Calculated properties

[DFT (r2SCAN)] NaAgC2 (P4/mmm): volume = 18 Å³/atom
[PET-OMAD-S (machine-learned potential)] ordered Sr4Te2.5Se0.5 (C2/m): volume = 39 Å³/atom
[PET-OMat-S (machine-learned potential)] diiron phosphide (Pnma): volume = 11 Å³/atom; vs experimental value: Fe2P (P-62m): volume 11.46 Å³/atom (diffraction)
[DFT (r2SCAN)] TiCoNiAl5 (I4mm): volume = 14 Å³/atom
[DFT (r2SCAN)] V2Al3 (P4/m): volume = 14 Å³/atom
[DFT (PBEsol)] zinc indium selenide (P-42m): volume = 27 Å³/atom; vs experimental value: ZnIn2Se4 (I-4): volume 26.60 Å³/atom (diffraction)
[DFT (r2SCAN)] Au2SnBi2 (P21/m): volume = 27 Å³/atom
[MACE-MPA-0+D3(BJ) (machine-learned potential)] ordered Cd0.8Hg0.2Se (R3m): volume = 29 Å³/atom
[DFT (r2SCAN)] Nb5C2 (C2/c): volume = 15 Å³/atom
[DFT (PBEsol)] LaPtGe2 (P21/m): volume = 21 Å³/atom
[vdW-DF-C09] CaC12 (P6/mmm): volume = 9 Å³/atom
[r2SCAN+D3(BJ)-ATM] KCd2F5 (Immm): volume = 14 Å³/atom